DFT results

- TiIrCoAl (P4mm, No. 99), (110) surface, 4.3 Å thick film: HSE06 hybrid DFT calculated band gap 0.0 eV
- BSe, nanosheet: r2SCAN meta-GGA electron affinity 2.6 eV
- Sr₃CaPt₂Cu₂Al₈ (Cm, No. 8): PET-OMat-S (machine-learned potential) shear modulus (Hill average) 36.40 GPa, Young's modulus (Hill average) 90.16 GPa, highest zone-centre vibration of the computed cell 326.3 cm⁻¹, energy of mixing from Sr2PtCuAl4 and Ca2PtCuAl4 in the Amm2 structure 4.514 meV/atom, Poisson's ratio (Hill average) 0.238, longitudinal speed of sound in a polycrystal 4.600 km/s
- Ca2C3 (Pnnm): DFT (PBEsol) bulk modulus 66 GPa [lab value: Ca2C3 (monoclinic C2/m): bulk modulus 84 GPa (synchrotron powder XRD on decompression)]
- SiGe₅N₈ (Pm, No. 6), neutral Ge vacancy (V_Ge) (site 3 of 5), supercell size: 28 atoms, reference: pure elements: HSE06 hybrid DFT (remark: doubtful: it includes the strain energy of another functional's geometry) formation energy 9.8 eV
- beta-Al2TiO5 (Cmcm), Ni substituting for Al, 12.5% Ni: DD-RSH-CAM (remark: doubtful: the result may owe much to the strain of another method's geometry) calculated widest gap near the Fermi level 3.443 eV, calculated gap between filled and empty levels 2.498 eV, largest spin moment on one atom 1.495 μB
- Ru2Co5 (R-3m), (10-11) surface, 11.0 Å film: DFT (PBEsol) net magnetic moment 1.2 μB per atom
- ScAgGa, (100) slab, film thickness ca. 9 Å, Miller–Bravais indices {11-20} in the underlying hexagonal lattice: DFT (PBEsol) work function 4.4 eV
- CoNiB (Fdd2): PET-OMat-S (machine-learned potential) volume 9 Å³ per atom
- Bi₂O₂Te (I4/mmm, No. 139), Be incorporated on the Bi sublattice (Be_Bi), 1 of 10 replaced: DFT (PBEsol) substitution energy -0.8 eV
- V₅Sn (Cmmm, No. 65): PET-OMAD-S (machine-learned potential) lowest optical phonon at the zone centre (negative if imaginary) 117.6 cm⁻¹
- Zr₄NbGa₃ (I4/mcm, No. 140), (101) surface, 7.0 Å thick film: DFT (PBEsol) calculated band gap 0.0 eV
- PtPdAgGa (P4mm, No. 99), neutral Ag-on-Pt antisite defect (Ag_Pt), supercell size: 32 atoms, reference: pure elements: optB88-vdW (remark: doubtful: it includes the strain energy of another functional's geometry) formation energy 0.9 eV
- MgYCo₂Cu₂ (Imm2, No. 44): r²SCAN-L formation energy -0.2 eV per atom
- Mg₄Ag₅Zn (P4/mmm, No. 123), (110) surface, 6.9 Å thick film: r2SCAN meta-GGA density of states within about 0.2 eV of the Fermi level 0.326 states/eV per atom
- TiMo₂S₃Se₃ (Cm, No. 8), nanosheet, 1 monolayer: r²SCAN+D3(BJ) (remark: doubtful) ionization potential 6.0 eV